Simulation summary

Calculations on Nb1 O8 P2 Ta1 [I-4m2] with LDA yield an E_form of -2.30 eV/atom. Calculations on MgCu2-type ZrV2 ((001) biaxial strain, ε = -2.4%) with PBEsol yield a density of states within about 0.2 eV of the Fermi energy of 1.786 states/eV per atom, an energy difference ΔE with respect to the unstrained lattice of 4.981 meV atom⁻¹ and an average in-plane stress (tensile positive) of -2.250 GPa. With AM05, we obtain for Mn3PtNi2Sb3 [P3m1] (-3% biaxial strain in the (0001) plane) a magnetic moment of 1.33 μ_B/atom. With PBE+U, we obtain for Co2 Mn3 O5 [R-3m] a magnetic moment of 1.97 μ_B/atom. With PBEsol, we obtain for Ti3Ni4 [R-3] a density of states within about 0.4 eV of the Fermi energy of 0.895 states/eV per atom. With LDA, we obtain for a two-dimensional (2D) nanosheet of Mo1 S4 V1 a density of states within about 0.2 eV of the Fermi energy of 0.540 states/eV per atom. Calculations on Ru4GeSi3 [R3] (+3% biaxial strain in the (0001) plane) with WC (remark: doubtful: the gap is so narrow that the bands may be crossed or inverted) yield a theoretical min. direct gap of 0.212 eV. With LDA, we obtain for Br3 I1 Sr2 [P-6m2] a hole conductivity effective mass (directional harmonic mean) of 2.558 m0. With PBE, we obtain for Sn3Ge3As8 [R3] (-1% uniaxial strain along [0001]) a volume of 26.0 A^3/atom. Calculations on Al4 Cu1 Ru1 [P4/mmm] (ε_biax = +1.5% in the (110) plane, all other strains zero) with PET-OMAD-S (machine-learned potential) yield an energy difference ΔE with respect to the unstrained lattice of 6.201 meV atom⁻¹ and an average in-plane stress (tensile positive) of 3.891 GPa. With PET-MAD-S 1.6+D3(BJ) (machine-learned potential), we obtain for Cs1 F6 Na2 Sc1 [I4/m] (remark: without LO-TO splitting) a maximum zone-center phonon frequency (no LO-TO splitting) of 554 cm⁻¹. With WC, we obtain for O3 Ru1 Sb1 [R3c] a density of states within about 0.2 eV of the Fermi energy of 0.461 states/eV per atom. With r2SCAN, we obtain for perovskite CsCdF3 a G_Hill of 28.58 GPa, an aggregate Young's modulus Y (VRH) of 74.90 GPa, a C11 of 118.5 GPa, a C12 of 39.37 GPa and a C44 of 22.94 GPa. Experimentally, CsCdF3 (Pm-3m) has a shear modulus of 28.04 GPa (cubic perovskite, 298 K, Hill average of single-crystal elastic constants, ultrasonic pulse), a C11 of 107.8 GPa (elastic wave velocities), a C12 of 40.5 GPa (elastic wave velocities) and a C44 of 25 GPa (elastic wave velocities). Calculations on Al2 Ni1 Ru1 [P4mm] (+1.5% strain along [001], no Poisson relaxation) with PBE yield a density of states within about 0.4 eV of the Fermi energy of 0.481 states/eV per atom, an energy difference ΔE with respect to the unstrained lattice of 2.595 meV atom⁻¹ and a uniaxial stress σ (positive in tension) of 4.397 GPa. With rev-vdW-DF2, we obtain for PtZnO2 [P4/nmm] (-1.5% biaxial strain in the (001) plane) an energy difference ΔE with respect to the unstrained lattice of 9.299 meV atom⁻¹ and an average in-plane stress (tensile positive) of -7.973 GPa. With PBE, we obtain for CuCo2O4 [Fd-3m] (+1.6% biaxial strain in the (001) plane) (remark: doubtful) a density of states within about 0.4 eV of the Fermi energy of 0.616 states/eV per atom and a DOS spin polarization near E_F of -44.68 %. With RPBE, we obtain for Pd4SiGe [P-6m2] a volume of 15.2 A^3/atom. Calculations on Mo1 Se4 W1 [P-6m2] ((0001) biaxial strain, ε = -0.8%) with GFN1-xTB (tight binding) yield an effective mass of electrons of 0.74 m0. Calculations on Al1 Cu1 O2 [I-42d] (ε_biax = +2.4% in the (001) plane, all other strains zero) with PBEsol yield a mean distance to the closest neighbouring atom of 1.878 Å, a minimum first-shell distance around O of 1.791 Å and a d_max from O to its first coordination shell of 1.791 Å. Calculations on Pt1 Se4 Sn1 [C2/m] (ε_biax = +2.4% in the (100) plane, all other strains zero) with LDA yield a density of states within about 0.2 eV of the Fermi energy of 0.156 states/eV per atom. With RPBE, we obtain for Al3 As4 In1 [P-43m] (+2.25% strain along [001], no Poisson relaxation) an effective mass of electrons of 0.08 m0. With PBE, we obtain for SnHfSiO6 [P2] a lattice constant a of 5.635 Å, a b lattice parameter of 6.356 Å, a length of lattice vector c of 5.741 Å, a density of 3.811 g/cm^3, a mean distance to the closest neighbouring atom of 1.770 Å and a conventional-cell β of 116.8 deg. Calculations on Cd1 Se1 [F-43m] (cell parameters taken from CdS) with Stillinger-Weber (force field) yield a bulk elastic modulus of 72 GPa. As measured, unstrained Cd1 Se1 (wurtzite, P63mc) has a bulk modulus of 53 GPa. Calculations on Pt1 Si3 Ti4 [Pm] (+1.5% [001] uniaxial strain) with PBE yield a volume of 15.8 A^3/atom.